Calculated properties

PBE+U predicts that FeAl2F9 (space group P-3m1) has a largest local spin magnetic moment μ_spin of 4.377 μ_B.

In the lab, CuCrS2 (R3m) shows an ordered moment of 2.37 μB (for Cr, by neutron diffraction). WC predicts that copper chromium disulfide (space group R3m) has a largest local spin magnetic moment μ_spin of 2.702 μ_B.

DFT-PBEsol gives the (010) surface of CrMnAs2 (space group Pmc21) (12.2 Å slab) (remark: doubtful) a largest local spin magnetic moment μ_spin of 2.547 μ_B.

Experiment gives unstrained CrF2 (distorted rutile, P21/c) an ordered moment of 3.96 μB (for Cr). vdW-DF predicts that chromium(II) fluoride (space group P21/c) (-1.2% biaxial strain in the (100) plane) has a largest local spin magnetic moment μ_spin of 3.752 μ_B.

DFT-PBEsol gives neutral v_Sn in SnGeO4 (space group Cmmm) (24-atom host supercell) a largest local spin magnetic moment μ_spin of 0.465 μ_B.

DFT (r2SCAN) predicts that EuY2Se4 (space group I-42d) has a largest local spin magnetic moment μ_spin of 6.814 μ_B.

DFT-PBE predicts that Ti_In (4-fold site) in In2CS (space group R3m) (substituted fraction x = 1/14) has a largest local spin magnetic moment μ_spin of 0.543 μ_B.

DFT (LDA) gives the (100) surface of beta-cesium chromium trichloride (12.4 Å slab) (remark: not the ground state) a largest local spin magnetic moment μ_spin of 3.999 μ_B.

Measurements on CoTiO3 (R-3) find an ordered moment of 3.08 μB (ilmenite, for Co, 1.5 K, neutron powder diffraction). r²SCAN+rVV10 predicts that CoTiO3 (space group R-3) has a largest local spin magnetic moment μ_spin of 2.538 μ_B.

PBE+D3(BJ) gives a neutral Mg vacancy in wurtzite MgTe (space group P63mc) (36-atom cell) a largest local spin magnetic moment μ_spin of 0.365 μ_B.

As measured, MnCO3 (R-3c) has an ordered moment of 5 μB (calcite, for Mn). DFT (r2SCAN) gives rhodochrosite (MnCO3) (space group R-3c) a largest local spin magnetic moment μ_spin of 4.549 μ_B.

DFT-PBE predicts that the (010) surface of Li2CoTiO4 (space group C2/m) (5.9 Å slab) (remark: doubtful) has a largest local spin magnetic moment μ_spin of 2.415 μ_B.

PW91 gives Li2CuMoWO8 (space group P1) a largest local spin magnetic moment μ_spin of 0.564 μ_B.

DFT (r2SCAN) predicts that a freestanding sheet of vanadium diselenide (remark: doubtful) has a largest local spin magnetic moment μ_spin of 1.264 μ_B.

DFT-PBE predicts that manganese molybdate (space group P2/c) (remark: not the ground state) has a largest local spin magnetic moment μ_spin of 2.725 μ_B.

DFT (LDA) gives O3-NaTiO2 (remark: doubtful) a largest local spin magnetic moment μ_spin of 0.000 μ_B.

BLYP predicts that manganese selenide (space group C2/m) (+2% biaxial strain in the (11-20) plane) has a largest local spin magnetic moment μ_spin of 4.281 μ_B.

PBE+U gives a freestanding sheet of chromium(III) oxychloride a largest local spin magnetic moment μ_spin of 2.994 μ_B.

Experimentally, KCrS2 (R-3m) has an ordered moment of 3.04 μB (for Cr, powder neutron diffraction). LDA+U predicts that potassium chromium disulfide (space group R-3m) has a largest local spin magnetic moment μ_spin of 3.190 μ_B.

DFT (r2SCAN) gives nickel metaphosphate (space group P-31m) (remark: not the ground state) a largest local spin magnetic moment μ_spin of 1.732 μ_B.

hybrid DFT (HSE06) gives KMnS2 (space group C2/c) a largest local spin magnetic moment μ_spin of 2.115 μ_B.

PBE+U gives La2FeAlO6 (space group R-3) a largest local spin magnetic moment μ_spin of 4.261 μ_B.

DFT-PBEsol predicts that a neutral O interstitial in CsLuAsBr (space group P-6m2) (32-atom cell) (remark: doubtful) has a largest local spin magnetic moment μ_spin of 0.675 μ_B.

Experiment gives MnBr2 (trigonal, P-3m1) an ordered moment of 5 μB (for Mn, 1.35 K). r²SCAN+rVV10 gives manganese(II) bromide (space group C2/m) a largest local spin magnetic moment μ_spin of 4.494 μ_B.